Computed values

When ZrTiN₂ (space group P6̄m2, hexagonal) (on the lattice of HfZrN2) is calculated with PBEsol, the average nearest-neighbour interatomic distance is 2.248 Å and the mean bond length between the Ti site and its 6 nearest neighbours is 2.230 Å.
We ran revPBE on AlB₂N₃ (space group I4̄m2, tetragonal) (+0.8% biaxial strain in the (001) plane) and found that its me* is 0.39 m_e.
We ran PBEsol on gray tin (Sn) and found that its volume is 35 A^3/atom. In the lab, Sn (Fd-3m) shows a volume of 34.19 Å³/atom (diffraction).
When SiC (space group P3m1, trigonal) is calculated with mBJ, the me* is 0.39 m_e. Experiment gives SiC (alpha, wurtzite, P63mc) an electron mass of 0.6 m_e (300 K).
When MoTa (space group Pm3̄m, cubic) is calculated with EAM (force field), the mixing enthalpy (reference states: Mo and Ta, both in space group Im3̄m) is -82.66 meV per atom.
When GaInN₂ (space group R3̄m, rhombohedral) (on the lattice of ScGaN2) is calculated with optB86b-vdW (remark: doubtful), the harmonic mean of the directional hole effective masses is 0.611 m_e.
When K2Te (space group Fm-3m) is calculated with PET-OMAD-S (machine-learned potential), the volume is 44 A^3/atom. Experiment gives it a volume of 46.50 Å³/atom (diffraction).
When ZnMgO₂ (space group R3̄m, rhombohedral) (+1.6% uniaxial strain along [1-100], other dimensions held) is calculated with PBEsol (remark: without LO-TO splitting), the highest Γ-point phonon frequency is 524 1/cm.
We ran PBEsol on Ir (+3.6% shear strain between [001] and [110]) and found that its average nearest-neighbour interatomic distance is 2.674 Å, its shortest Ir–neighbor distance in the first coordination shell is 2.674 Å and its longest Ir–X distance (X = first-shell neighbor) is 2.743 Å.
We ran PBEsol on RbCsO₆Br₂ (space group R3m, rhombohedral) and found that its volume is 19 A^3/atom.
When fcc Pb is calculated with LDA (VWN) (remark: doubtful), the density of states N(E) averaged over approximately EF ± 0.4 eV is 0.554 states/eV per atom.
When zinc-blende AlP (space group F4̄3m, cubic) (+1.2% biaxial strain in the (001) plane) is calculated with PBEsol, the isotropic aggregate VP is 7.863 km s⁻¹, the transverse elastic wave velocity in the polycrystal is 4.437 km s⁻¹ and the elastic-constant Debye temperature TD is 535.5 K. Experiment gives unstrained AlP (F-43m) a Debye temperature of 687 K (300 K).